DFT results

Compound	Symmetry	System	experimental value	Functional	Remark	Result
Sn6Nb5S16	Cm, No. 8	-	-	r2SCAN+rVV10, with faces that a learned potential relaxed and DFT didn't	-	formation energy of a 5 nm particle, from slabs that a learned potential relaxed and DFT didn't -0.811 eV per atom
Zr4NbGe3(1 0 0) slab	I4/mcm, No. 140	-	-	r²SCAN	-	surface energy 1.99 J/m²
strontium metaborate (SrB2O4)	P2_1/c, No. 14	-	-	HSE06	-	theoretical least direct gap 8.22 eV
CsBe2ScAl6V2O18	R-3m, No. 166	-	-	r²SCAN	-	density 3.61 g/cm³; energy above competing phases 40 meV/atom; cohesive energy 6.22 eV/atom
Ba5Nb3O13	P63/m	-	-	r²SCAN	-	formation energy -3.04 eV per atom
LaYAl2O6	Pmn2_1, No. 31	-	-	HSE06	-	theoretical least direct gap 6.24 eV
boron phosphide (BP)	P4_2/mnm, No. 136	-	BP (F-43m): volume 11.77 Å³/atom (diffraction)	r2SCAN+rVV10	-	volume 12.3 Å³ per atom
NaLi2Al3Sb2Te2Br2	Pmc2_1, No. 26	-	-	HSE06	-	theoretical band gap 2.00 eV
TaRu2	P-3m1, No. 164	-	-	r²SCAN	-	net magnetic moment 0.00 μB per atom
CdAl3Sb3Se	R3m, No. 160	-	-	DD-r2SCANH with spin-orbit coupling	-	theoretical band gap 0.72 eV
Zn19Hf3Zr16NbN40	Cm, No. 8	-	-	r²SCAN	-	Young's modulus 220 GPa
ZnBeO2	Pna21	-	-	r²SCAN	-	shear modulus 88 GPa; Young's modulus 227 GPa
LaCuTe2	P2_1/c, No. 14	-	-	r2SCAN+rVV10	-	formation energy -1.19 eV per atom
CaPdO2	I4_1/amd, No. 141	-	-	r2SCANh	-	theoretical band gap 1.61 eV
Ni5Mn2O8	Immm, No. 71	-	-	r²SCAN	the magnetic order is undecided	net magnetic moment 0.00 μB per atom
MgRh2IrSnGe	Pnma	(001) surface	-	r²SCAN	-	work function 4.25 eV